Calculated properties

Calculations on cubic Mg2NbIr (No. 216) with PET-OMat-S (machine-learned potential) yield a bulk modulus of 137 GPa.
Measurements on ZrO2 (ZrO2 type, 7-coordinated, P21/c) find a bulk modulus of 210 GPa. Calculations on orthorhombic ZrO2 (No. 60) with HISS yield a bulk modulus of 171 GPa.
With PET-OMAD-S (machine-learned potential), we obtain for rhombohedral Ta3TiV6Cu2 (No. 160) a bulk modulus of 172 GPa.
Calculations on trigonal LaTlI (No. 164) with rVV10 yield a bulk modulus of 27 GPa.
In experiments on ZnSnSb2 (I-42d), the bulk modulus is 52.6 GPa (polycrystal, from pulse-echo speeds of sound extrapolated to zero porosity). Calculations on chalcopyrite-type ZnSnSb2 with GAM yield a bulk modulus of 33 GPa.
Calculations on tetragonal FePb2 (No. 140) with SevenNet-l3i5 (machine-learned potential) yield a bulk modulus of 77 GPa.
With PBEsol, we obtain for orthorhombic InGaAl3Sb5 (No. 44) a bulk modulus of 51 GPa.
With PET-MAD-S 1.6 (machine-learned potential), we obtain for tetragonal Hf5RuRh4 (No. 123) a bulk modulus of 156 GPa.
With PET-MAD-S 1.6 (machine-learned potential), we obtain for hexagonal WP (No. 187) a bulk modulus of 253 GPa.
Calculations on monoclinic Mg2Cd8S6Te3Se (No. 6) with PET-OMAD-S (machine-learned potential) yield a bulk modulus of 50 GPa.
Calculations on tetragonal ordered Fe3Ga0.2Al0.8 (No. 123) with PET-OMat-S (machine-learned potential) yield a bulk modulus of 127 GPa.
Calculations on monoclinic Cd2Sn2PSb3 (No. 5) with SevenNet-0 (machine-learned potential) yield a bulk modulus of 38 GPa.
With PBEsol, we obtain for monoclinic LaY2BiTe2 (No. 12) a bulk modulus of 63 GPa.
With PET-OMat-S (machine-learned potential), we obtain for tetragonal Co4Pd4PtNi4 (No. 87) a bulk modulus of 172 GPa.
Calculations on tetragonal Ca2Pb2Te3S (No. 139) with PBEsol yield a bulk modulus of 46 GPa.
With bond-order (force field), we obtain for Cd3Zn2Te5 (I-4m2) a bulk modulus of 44 GPa.